DFT results

Crystal  Symmetry  Case  Theory  Atomic volume [A^3/atom]  lab value
Ga3NAs2  I-4m2, no. 119  -  CHGNet 0.3.0+D3(BJ) (machine-learned potential)  18.4  -
titanium monosilicide  Cmmm, no. 65  +2% uniaxial deformation along [100]  GGA-PBE  14.6  -
RhPtCuAl3  Pmmm, no. 47  -  GGA-PBEsol  15.9  -
zinc-blende cadmium sulphide  -  -1.5% equibiaxial strain in (001)  r²SCAN+D3(BJ)  24.8  unstrained CdS (F-43m): volume 24.81 Å³/atom (diffraction)